{"formula": "trigonal NiAgAl3", "sg": "P3m1", "case": "biaxial ε∥ = +2.4%, (0001) plane", "xc": "DFT (PBE)", "lattice parameter a [angstrom]": 4.325, "unit cell dimension c [angstrom]": 15.29, "mass density [g/cm^3]": 4.978, "avg. NN distance rNN [angstrom]": 2.472, "min. Al–1NN distance [angstrom]": 2.357, "largest Al–ligand distance in the first coordination shell [angstrom]": 2.992}
{"formula": "trigonal Bi2O3 (bismuth trioxide)", "sg": "P-3m1", "xc": "DFT (PBE)", "directional harmonic mean hole mass ⟨1/mh*⟩⁻¹ [mₑ]": 1.098}
{"formula": "monoclinic In3AlP2As2", "sg": "C2", "xc": "r2SCAN meta-GGA", "theoretical smallest direct gap [eV]": 1.160}
{"formula": "cubic InTiO3", "sg": "Pm-3m", "xc": "r2SCAN meta-GGA", "enthalpy of formation [eV atom⁻¹]": -2.28}
{"formula": "tetragonal LaCuMo2O6", "sg": "P4/mmm", "xc": "DFT (PBE)", "frequency of the lowest Γ-point optical mode (negative values denote imaginary frequencies) [cm⁻¹]": -64.37}
{"formula": "LaGa2", "sg": "P6/mmm", "xc": "AM05", "volume [Å^3/atom]": 23.1, "observed": "volume 23.72 Å³/atom (293 K, diffraction)"}
{"formula": "ε-AuSn2", "case": "biaxial ε∥ = +0.75%, (001) plane", "xc": "DFT (PBE)", "electronic density of states near the Fermi level (within about 0.4 eV) [states/eV per atom]": 0.394, "strain energy per atom [meV per atom]": 0.862, "half-trace of the in-plane stress tensor (compression negative) [GPa]": 0.768}
{"formula": "tetragonal Mg4CdO5", "sg": "I4/mmm", "xc": "DFT (PBEsol)", "volume [Å^3/atom]": 10.3}
{"formula": "tetragonal Mn2CoGaN", "sg": "P4/mmm", "xc": "PET-OMat-S (machine-learned potential)", "enthalpy of formation [eV atom⁻¹]": -0.30}
{"formula": "orthorhombic Ru2Cl3Br3", "sg": "Amm2", "xc": "vdW-DF-C09", "electronic density of states near the Fermi level (within about 0.2 eV) [states/eV per atom]": 0.699, "G_VRH [GPa]": 12.87, "Hill Young's modulus EH [GPa]": 33.80}
{"formula": "trigonal W4SeTe7", "sg": "P3m1", "case": "biaxial ε∥ = -1%, (0001) plane", "xc": "rev-vdW-DF2", "lattice parameter a [angstrom]": 3.470, "unit cell dimension c [angstrom]": 28.11, "mass density [g/cm^3]": 9.669, "avg. NN distance rNN [angstrom]": 2.701, "min. Te–1NN distance [angstrom]": 2.726, "largest Te–ligand distance in the first coordination shell [angstrom]": 2.733}
{"formula": "orthorhombic FeCoPt2", "sg": "Cmmm", "xc": "DFT-LDA", "magnetic moment per atom [Bohr magnetons per atom]": 1.39}